Calculations on LaMn₆CoO₁₂ (space group C2/m, #12) with PBE+U yield a lattice constant a of 10.73 Å, a lattice constant b of 7.436 Å, a lattice constant c of 7.597 Å and a β of the conventional cell of 134.8 °.
With PBEsol, we obtain for GeSiCSn (space group Pmm2) a lattice constant a of 3.236 Å, a lattice constant b of 3.967 Å, a lattice constant c of 5.550 Å, a density of 5.394 g/cm³, a mean distance to the nearest neighbour of 2.112 Å and a shortest distance from C to its first shell of neighbours of 1.901 Å.
With r2SCAN, we obtain for Ta2Nb2CN3 (space group P4/mmm) (at 2 GPa) a lattice constant a of 4.417 Å, a lattice constant c of 4.413 Å, a density of 11.61 g/cm³, a mean distance to the nearest neighbour of 2.206 Å, a shortest distance from Ta to its first shell of neighbours of 2.206 Å and a longest distance from Ta to its first shell of neighbours of 2.208 Å.
With PBE, we obtain for tantalum pentoxide (space group Pmmn, #59) a lattice constant a of 3.870 Å, a lattice constant b of 13.13 Å, a lattice constant c of 3.905 Å, a density of 7.398 g/cm³, a mean distance to the nearest neighbour of 1.923 Å and a shortest distance from Ta to its first shell of neighbours of 1.884 Å. Experimentally, Ta2O5 (orthorhombic) has a density of 8.27 g/cm³.
Calculations on HfZr₂SnO₈ (space group Amm2, #38) with PBE yield a lattice constant a of 3.589 Å, a lattice constant b of 7.273 Å, a lattice constant c of 10.68 Å, a density of 7.238 g/cm³, a mean distance to the nearest neighbour of 2.057 Å and a shortest distance from Sn to its first shell of neighbours of 2.050 Å.
Calculations on tetragonal zirconia (at 2 GPa) with PBE yield a lattice constant a of 3.612 Å, a lattice constant c of 5.247 Å, a density of 5.978 g/cm³ and a mean distance to the nearest neighbour of 2.079 Å. When ZrO2 (tetragonal, P42/nmc) at ambient pressure is measured, a = 5.11 Å (face-centred fluorite-type cell) and the density is 6.1 g/cm³ (theoretical density).
With PBE, we obtain for nickel monosilicide (space group Pmmn, #59) (+2.4% biaxial strain in the (001) plane) a lattice constant a of 3.104 Å, a lattice constant b of 3.357 Å, a lattice constant c of 4.657 Å, a density of 5.939 g/cm³, a mean distance to the nearest neighbour of 2.327 Å and a shortest distance from Ni to its first shell of neighbours of 2.327 Å. As measured, NiSi (Pmmn) has a = 3.027 Å (powder XRD, on the paper's own axes). As measured, unstrained NiSi (orthorhombic, Pnma) has a density of 5.92 g/cm³ (theoretical density).
Calculations on Hf₃SnS₈ (space group P-3m1, #164) (+1% biaxial strain in the (0001) plane) with PBE+D3(BJ) yield a lattice constant a of 3.651 Å, a lattice constant c of 22.98 Å, a density of 5.699 g/cm³, a mean distance to the nearest neighbour of 2.555 Å, a shortest distance from S to its first shell of neighbours of 2.547 Å and a longest distance from S to its first shell of neighbours of 2.577 Å.
With r2SCAN+rVV10, we obtain for Si₇C₆Ge (space group R3m, #160) (at 1 GPa) a lattice constant a of 3.048 Å, a mean distance to the nearest neighbour of 1.915 Å, a shortest distance from Ge to its first shell of neighbours of 2.483 Å and a longest distance from Ge to its first shell of neighbours of 2.483 Å.
Calculations on Mn₃Co₃AsP₂ (space group P-62m, #189) with PBE yield a lattice constant a of 5.911 Å, a lattice constant c of 3.532 Å, a density of 7.435 g/cm³, a mean distance to the nearest neighbour of 2.306 Å, a shortest distance from As to its first shell of neighbours of 2.361 Å and a longest distance from As to its first shell of neighbours of 2.464 Å.
With PBE, we obtain for Pb₂HfGeN₄ (space group Cm, #8) (+1% uniaxial strain along [100]) a lattice constant a of 9.861 Å, a lattice constant b of 5.991 Å, a lattice constant c of 5.457 Å, a density of 8.874 g/cm³, a mean distance to the nearest neighbour of 2.030 Å and a shortest distance from Hf to its first shell of neighbours of 2.034 Å.
With PBE+D3(BJ), we obtain for InGa₃TeSe₃ (space group P3m1, #156) a lattice constant a of 3.906 Å, a lattice constant c of 16.31 Å, a density of 5.304 g/cm³, a mean distance to the nearest neighbour of 2.547 Å, a shortest distance from Se to its first shell of neighbours of 2.518 Å and a longest distance from Se to its first shell of neighbours of 2.522 Å.
Calculations on wurtzite boron arsenide (+1.2% biaxial strain in the (0001) plane) with PBEsol yield a lattice constant a of 3.402 Å, a lattice constant c of 5.555 Å, a density of 5.114 g/cm³, a mean distance to the nearest neighbour of 2.082 Å, a shortest distance from B to its first shell of neighbours of 2.082 Å and a longest distance from B to its first shell of neighbours of 2.085 Å. Experimentally, unstrained BAs (zincblende, F-43m) has a density of 5.22 g/cm³ (300 K).
With PBEsol, we obtain for Zn₆SeS₂Te₃ (space group P31m, #157) (+1.6% biaxial strain in the (0001) plane) a lattice constant a of 7.158 Å, a lattice constant c of 6.629 Å, a density of 5.183 g/cm³, a mean distance to the nearest neighbour of 2.433 Å, a shortest distance from Zn to its first shell of neighbours of 2.322 Å and a longest distance from Zn to its first shell of neighbours of 2.632 Å.
Calculations on AgIn (space group R-3m, #166) (+2% biaxial strain in the (0001) plane) with PBEsol yield a lattice constant a of 3.232 Å, a lattice constant c of 13.61 Å, a density of 9.013 g/cm³, a mean distance to the nearest neighbour of 2.937 Å, a shortest distance from In to its first shell of neighbours of 2.937 Å and a longest distance from In to its first shell of neighbours of 3.232 Å.
Calculations on LaNi₂Ge₂ (space group I4/mmm, #139) (+1% uniaxial strain along [001]) with PBEsol yield a lattice constant a of 4.140 Å, a lattice constant c of 9.883 Å, a density of 7.872 g/cm³, a mean distance to the nearest neighbour of 2.534 Å, a shortest distance from Ni to its first shell of neighbours of 2.363 Å and a longest distance from Ni to its first shell of neighbours of 2.363 Å. As measured, unstrained LaNi2Ge2 (CeAl2Ga2 type, I4/mmm) has a = 4.187, c = 9.918 Å.